Task: estimate the GGA-PBEsol result for Rh2Cd3In [Fmmm].
Answer: longitudinal wave velocity of the polycrystalline aggregate 4.393 km s⁻¹, polycrystalline transverse sound velocity 2.352 km s⁻¹ and Debye characteristic temperature from elastic data 286.4 K

Q: What does DFT-LDA give for PdB [Cmcm, no. 63]?
A: The V/N is 10.0 Å^3/atom.

Task: estimate the HSE03 result for Mg10GdY [C2/m, no. 12].
Answer: V/N 24.8 Å^3/atom

Task: estimate the DFT-LDA result for BeCN2 [I-42d, no. 122] (pressure: 3 GPa).
Answer: calculated smallest valence-to-conduction band gap at the same k-point 4.315 eV

Q: What does GGA-PBEsol give for NbGa [Cmcm, no. 63] (-0.5% biaxial strain parallel to (010))?
A: The frequency of the lowest Γ-point optical mode (negative values denote imaginary frequencies) is 94.49 1/cm.

In experiments on CuAlSe2 (I-42d), the band gap is 2.6 eV.
Task: estimate the HSE06 hybrid DFT result for chalcopyrite CuAlSe2 [I-42d].
Answer: calculated band-gap energy 2.30 eV

Task: estimate the PET-MAD-S 1.6 (machine-learned potential) result for Pb3MgSe2Te2 [R3m, no. 160].
Answer: C44 29.42 GPa, Hill-averaged Poisson ratio 0.294, longitudinal wave velocity of the polycrystalline aggregate 3.108 km s⁻¹, polycrystalline transverse sound velocity 1.680 km s⁻¹ and Debye characteristic temperature from elastic data 179.6 K

Q: What does r2SCAN meta-GGA give for Al4As3Sb [P-4m2, no. 115]?
A: The E_f is -0.52 eV atom⁻¹.

As measured, unstrained InP (F-43m) has a volume of 25.03 Å³/atom (diffraction).
Q: What does vdW-DF-C09 give for rocksalt InP [Fm-3m, no. 225] (+1% biaxial strain parallel to (110))?
A: The V/N is 21.1 Å^3/atom.

Q: What does DFT-LDA give for HgZn2Te3 [P3m1, no. 156]?
A: The frequency of the lowest Γ-point optical mode (negative values denote imaginary frequencies) is 24.54 1/cm.

Task: estimate the r2SCAN meta-GGA result for CaHfO3 [Imma, no. 74].
Answer: V/N 12.8 Å^3/atom

Task: estimate the r2SCAN+rVV10 result for B3N2Sb [R32].
Answer: orientationally averaged effective hole mass (harmonic average) 1.500 m_e

Task: estimate the r2SCAN+D3(BJ) result for Zr3Cu4Ge2 [P-62m, no. 189].
Answer: density of electronic states g(E) within roughly 0.2 eV on either side of the Fermi level 0.338 states/eV per atom

Measurements on unstrained Mn3Ge (D0_22, I4/mmm) find a saturation moment per atom of 0.23 μB (298 K, composition Mn3.4Ge).
Task: estimate the GGA-PBEsol result for Mn3Ge [I4/mmm, no. 139] (-0.5% biaxial strain parallel to (100)) (remark: not the ground state).
Answer: net magnetic moment μ 1.16 μ_B/atom

When unstrained Mg2V2O7 (P-1) is measured, the volume is 12.13 Å³/atom (diffraction).
Q: What does PET-MAD-S 1.6 (machine-learned potential) give for Mg2V2O7 [C2/m, no. 12] (-0.5% biaxial strain parallel to (100))?
A: The V/N is 12.1 Å^3/atom.

Q: What does HSE06 hybrid DFT give for PtIn4 [Pm-3m] (remark: doubtful: it includes the strain energy of another functional's geometry)?
A: The E_f is -0.20 eV atom⁻¹.